DFT results

Calculations on rutile MgF2 [P42/mnm] (+1.5% biaxial strain in the (001) plane) with PW91 yield a theoretical minimum direct energy gap of 6.651 eV. When unstrained MgF2 (P42/mnm) is measured, the optical gap is 11.8 eV (single crystal). Calculations on tantalum oxide (Ta₂O₅) [Cm] with DFT-PBEsol yield a theoretical minimum direct energy gap of 3.184 eV. When Ta2O5 (Amm2) is measured, the band gap is 4.0 eV (powder, diffuse reflectance). With DFT-PBE, we obtain for wurtzite BP [P63mc] a theoretical minimum direct energy gap of 2.750 eV. Experiment gives BP (F-43m) a smallest direct gap of 4.25 eV (film, photo- and electroreflectance). With HSE03, we obtain for Ge₂As₂Te₅ [P3̄m1] (+1.2% biaxial strain in the (0001) plane) a theoretical minimum direct energy gap of 0.538 eV. With DFT (LDA), we obtain for SnCSi₂O₈ [C2] (-2.25% biaxial strain in the (001) plane) a theoretical minimum direct energy gap of 2.770 eV. Calculations on SnGe₉Si₆ [P3m1] (+2.4% biaxial strain in the (0001) plane) with GFN1-xTB (tight binding) (remark: doubtful: the gap is so narrow that the bands may be crossed or inverted) yield a theoretical minimum direct energy gap of 0.159 eV. With DFT-HSE06, we obtain for In₄SbAs₃ [P4̄3m] a theoretical minimum direct energy gap of 0.401 eV. With GW (G0W0 from PBE), we obtain for cubic BaTiO₃ a theoretical minimum direct energy gap of 3.147 eV. When it is measured, the band gap is 3.41 eV (thermal gap from high-temperature equilibrium conductivity (above 600 C), conductivity minimum vs PO2). Calculations on hafnium zirconium titanium oxide (HfZrTiO₆) [Imm2] with SCAN yield a theoretical minimum direct energy gap of 2.099 eV. With LDA (VWN), we obtain for Mg₆S₅Se [P3m1] a theoretical minimum direct energy gap of 2.547 eV. With HSE06@PBE, we obtain for Al2InN3 [P-3m1] (+1% biaxial strain in the (0001) plane) a theoretical minimum direct energy gap of 3.682 eV. Calculations on Pb₄S₃Te [R3̄m] with r²SCAN+rVV10 yield a theoretical minimum direct energy gap of 0.772 eV. With HSE06@PBE, we obtain for lanthanum lutetium aluminum oxide (LaLuAl₂O₆) [P3̄m1] (+2.25% biaxial strain in the (11-20) plane, other dimensions held) a theoretical minimum direct energy gap of 5.196 eV. With GW (G0W0 from PBE), we obtain for InAlAsP [Pmm2] a theoretical minimum direct energy gap of 1.504 eV. Calculations on alpha-PbO2-type SnO₂ with DFT-PBE yield a theoretical minimum direct energy gap of 1.377 eV. Experimentally, SnO2 (Pbcn) has a band gap of 3.74 eV (film, optical transmission). Calculations on gallium aluminum nitride (GaAl₃N₄) [P3m1] (-0.5% biaxial strain in the (0001) plane) with GW (G0W0 from PBEsol) yield a theoretical minimum direct energy gap of 4.861 eV. Experimentally, Al0.75Ga0.25N (alloy, wurtzite, P63mc) has a band gap of 5.25 eV (film, 300 K, deep-UV photoluminescence). With WC, we obtain for hafnium zirconium titanium oxide (HfZr₂TiO₈) [Cmmm] a theoretical minimum direct energy gap of 2.522 eV. With PW91, we obtain for NaMgHI2 [P2/m] a theoretical minimum direct energy gap of 3.163 eV. Calculations on indium telluride (In₂Te₃) [Imm2] with PW91 (remark: doubtful: the gap is so narrow that the bands may be crossed or inverted) yield a theoretical minimum direct energy gap of 0.146 eV. In the lab, In2Te3 (F-43m) shows a smallest direct gap of 1.14 eV (298 K). With PBE0, we obtain for rock salt PbTe a theoretical minimum direct energy gap of 1.775 eV. In the lab, PbTe (Fm-3m) shows a smallest direct gap of 0.32 eV (rocksalt, 300 K). With DFT-PBE, we obtain for WMoS2Se2 [P-6m2] (-3% biaxial strain in the (0001) plane) a theoretical minimum direct energy gap of 1.116 eV. Experimentally, WMoS2Se2 (alloy, P63/mmc) has an optical gap of 1.74 eV (nanostructure, UV-Vis absorbance). With revPBE, we obtain for RbLuPI [R3m] (at 4 GPa) a theoretical minimum direct energy gap of 2.221 eV. Calculations on ZrSiO4 [I41/a] (on the lattice of ZrGeO4) with GW (G0W0 from PBE) yield a theoretical minimum direct energy gap of 5.907 eV. Calculations on TiGeO₄ [Cmmm] (+1% biaxial strain in the (100) plane) with B3LYP yield a theoretical minimum direct energy gap of 2.976 eV.